* orthorhombic InAlPAs in Pmm2, Si_P defect, 1 in every 8 substituted: GGA-PBEsol (remark: doubtful) substitution energy 1.91 eV
* trigonal MgZnSSe(11-20) in P3m1, 8.1 Å slab: PBEsol+D3(BJ) computed band gap 2.52 eV
* CaCu2Si2 in I4/mmm, (100) surface, 8.1 Å film: GGA-PBE density of states within about 0.2 eV of the Fermi level 0.414 states/eV per atom
* C40 TaSi2(0001), 10.9 Å slab: GGA-PBEsol density of states within about 0.2 eV of the Fermi level 0.710 states/eV per atom
* rocksalt PbSe(110) in Fm-3m, 8.8 Å slab: LDA ionization energy 4.96 eV
* Ba2ZrTiO6 in P4mm: WC computed widest gap near the Fermi level 2.263 eV, computed gap between filled and empty levels 2.263 eV; vs experiment: Ba2ZrTiO6 (alloy, Pm-3m): band gap = 3.3 eV (diffuse reflectance)
* orthorhombic Ge2SSe in Pmc21, sheet, number of layers: 4: LAK (remark: doubtful) ionization energy 4.55 eV; vs experiment: Ge2SSe (alloy, Pnma): ionisation energy = 5.6 eV (XPS)
* WMoSi2 in P-3m1, (10-10) surface, 5.4 Å film: PW91 work function 4.69 eV
* monoclinic tantalum niobium nitride (Ta5NbN3) in Cm: PET-OMAD-S (machine-learned potential) volume 13.1 Å³/atom
* monoclinic tin silicide (SnSi3) in C2/m, (100) surface, 13.2 Å film with H-terminated surfaces: AM05 computed band gap 0.85 eV
* tetragonal LaSbTe in P4/nmm, Sb_Te^{0} defect, 24-atom supercell, referenced to the pure elements: AM05 (remark: doubtful: it includes the strain energy of another functional's geometry) defect formation energy 1.68 eV
* ZnGeO3 ilmenite: GGA-PBE lattice constant a 5.042 Å, lattice constant c 14.06 Å, density 5.989 g/cm³, mean distance to the nearest neighbour 1.928 Å, mean distance from Ge to its 6 nearest neighbours 1.932 Å; vs experiment: a = 4.957, c = 13.86 Å (ilmenite type, high-pressure phase)